{"formula": "Sc2MnCo3", "sg": "Cmmm, No. 65", "xc": "PET-OMat-S (machine-learned potential)", "volume [Å³ per atom]": 14.0}
{"formula": "CuScS2", "sg": "P-4m2", "xc": "DFT (r2SCAN)", "volume [Å³ per atom]": 20.9, "expt.": "CuScS2 (P3m1): volume = 18.40 Å³/atom (diffraction)"}